Calculated properties

## Gd2RhAu in Amm2
r2SCAN results
formation energy: -0.83 eV per atom

## LiZnPSe4 in I-4
r2SCAN+rVV10 results
formation energy: -0.60 eV per atom

## Ra2CuAmO6 in I4/mmm
r2SCAN+U results
formation energy: -2.37 eV per atom

## C12H11ClN4O2 in P-1
r2SCAN+rVV10 results
formation energy: -0.13 eV per atom

## Cu3TiS4 in I-42m
r2SCAN results
formation energy: -0.74 eV per atom

## Ac2O2Se in P-3m1
r2SCAN results
formation energy: -3.36 eV per atom

## RbSrNbO4 in P21/m
r2SCAN results
formation energy: -2.80 eV per atom

## Rb2CuVBr6 in P-3m1
r2SCAN+U+rVV10 results
formation energy: -1.31 eV per atom

## FeNb4C2S4 in P2/m
r2SCAN results
formation energy: -0.95 eV per atom

## Sr2CdPtO6 in P21/c
r2SCAN results
formation energy: -1.72 eV per atom

## LaCo2Sb2 in P4/nmm
r2SCAN results
formation energy: -0.50 eV per atom

## Sc2Ni3Sn2 in R3m
r2SCAN results
formation energy: -0.61 eV per atom

## Fr2VCl6 in I4/mmm
r2SCAN+U+rVV10 results
formation energy: -1.80 eV per atom

## K5In3F14 in P4/mnc
r2SCAN results
formation energy: -2.97 eV per atom

## SrCa3Pu2N6 in C2/m
r2SCAN results
formation energy: -1.26 eV per atom

## NbCu2Zn in P4/mmm
r2SCAN results
formation energy: -0.03 eV per atom

## VFeSi2 in Immm
r2SCAN results
formation energy: -0.38 eV per atom

## La3Cu2Ga4 in Cm
r2SCAN results
formation energy: -0.58 eV per atom

## Ti4AsPN2 in P-6m2
r2SCAN results
formation energy: -1.50 eV per atom

## In3SbTe2 in P-3m1
r2SCAN+rVV10 results
formation energy: -0.31 eV per atom

## PbNi(SeO4)2 in R-3
r2SCAN+U results
formation energy: -1.03 eV per atom

## CaAu6Zn3 in P1
r2SCAN results
formation energy: -0.33 eV per atom

## Ti2Rh3Ga in P-3m1
r2SCAN results
formation energy: -0.86 eV per atom

## MnO(PO4) in C2/c
r2SCAN+U results
formation energy: -1.84 eV per atom

## Zr2FeGe in P21/m
r2SCAN results
formation energy: -0.48 eV per atom

## Ca2(OH)2BrCl in P3m1
r2SCAN results
formation energy: -2.27 eV per atom

## Li5RhO4 in P2/m
r2SCAN results
formation energy: -1.75 eV per atom

## LaPd2Bi in P63/mmc
r2SCAN results
formation energy: -0.80 eV per atom

## Ba9Ge3N2 in P-3m1
r2SCAN results
formation energy: -0.58 eV per atom

## Ba2LaInTe4 in P2/m
r2SCAN+rVV10 results
formation energy: -1.62 eV per atom

## Zr5Al3 in I4/mcm
r2SCAN results
formation energy: -0.43 eV per atom
experimental value: formation enthalpy = -384 kJ/mol (Knudsen effusion)

## ZrGa2Al in I-4m2
r2SCAN results
formation energy: -0.53 eV per atom